Calculated properties

Within r2SCAN, WC-type NbN (space group P-6m2, #187) is found to have a ΔEf of -1.33 eV/atom. As measured, NbN (hexagonal) has a formation enthalpy of -55.9 kcal/mol (298 K).
InMo3N5 (space group Cm, #8) was studied in r2SCAN, where its volumetric mass density equals 7.62 g cm⁻³, its energy relative to competing phases equals 64 meV/atom, its cohesive energy (E_coh) equals 5.20 eV/atom and its N(EF) equals 0.16 per eV per atom.
Within r2SCAN+rVV10, Bi2Po2Te (space group R-3m, #166) is found to have an incompressibility of 33 GPa.
Within r2SCAN+U, CuMoO4 (space group I41md, #109) is found to have a cell volume per atom of 10.9 Å3/atom. Measurements on CuMoO4 (P-1) find a volume of 11.13 Å³/atom (diffraction).